Calculated properties

compound & space group & functional & remark & result & measured \\
\hline
orthorhombic magnesium cobaltite (MgCo$_2$O$_4$) & #59 & LDA & doubtful & hole effective mass (harmonic mean over directions) 2.997 mₑ & - \\
orthorhombic MoNi$_3$ & #59 & PBEsol & - & mean density of states in a window of roughly ±0.2 eV centred on E$_F$ 0.780 states/eV per atom & - \\
hexagonal thallium (Tl) & #194 & PBE & - & V/N 31.5 Å3/atom & volume = 28.57 Å³/atom (297 K, diffraction) \\
Zr2TiVSi4 & Pmm2 & r²SCAN & - & mean density of states in a window of roughly ±0.2 eV centred on E$_F$ 0.473 states/eV per atom & - \\